{"compound": "orthorhombic SrCaSn", "space_group": "Pnma, no. 62", "method": "DD-RSH-CAM with spin-orbit coupling", "calculated band gap [eV]": 0.58}
{"compound": "orthorhombic La2TiO5", "method": "r2SCAN meta-GGA", "electronic dielectric constant": 4.24, "lowest zone-center optical phonon frequency [cm-1]": 47, "highest zone-centre vibrational frequency including the LO shift [cm-1]": 849}
{"compound": "HfMn6GaGe5", "space_group": "P-6m2", "method": "r2SCAN meta-GGA", "magnetic moment [μB per atom]": 0.00}
{"compound": "CdAl4Sb4S", "space_group": "R3m", "method": "r²SCAN+rVV10", "volume [Å3/atom]": 28.4}
{"compound": "(010) orthorhombic TaGa surface", "space_group": "Cmcm, no. 63", "method": "r2SCAN meta-GGA", "E_ads(O) from r2SCAN [eV]": -0.891}
{"compound": "tetragonal Cs4K2CuSi2O8", "space_group": "P42/mnm, no. 136", "method": "r2SCAN meta-GGA", "volume [Å3/atom]": 19.7, "lab value": "volume 19.41 Å³/atom (diffraction)"}
{"compound": "cubic SrNb31N32", "space_group": "Pm-3m, no. 221", "method": "r2SCAN meta-GGA", "volume [Å3/atom]": 10.9}
{"compound": "cubic Rh2As", "space_group": "Fm-3m, no. 225", "method": "r2SCAN meta-GGA", "magnetic moment [μB per atom]": 0.00}
{"compound": "tetragonal ZrGeO4", "space_group": "I41/amd, no. 141", "method": "HSE06 hybrid DFT", "calculated band gap [eV]": 6.31}
{"compound": "cubic TiFeCoAl", "space_group": "F-43m, no. 216", "method": "r2SCAN meta-GGA", "E_f [eV atom⁻¹]": -0.47}
{"compound": "α-quartz-type GaAsO4", "space_group": "P3121", "method": "r2SCAN meta-GGA", "calculated density [g/cm^3]": 4.19, "energy above the lowest-energy combination of other phases [meV/atom]": -56, "cohesive energy of the solid [eV atom⁻¹]": 4.45, "lab value": "density 4.2 g/cm³ (hexagonal, calculated from X-ray cell)"}
{"compound": "orthorhombic Pd3Te2", "space_group": "Cmcm, no. 63", "method": "DFT (PBEsol)", "volume [Å3/atom]": 19.2}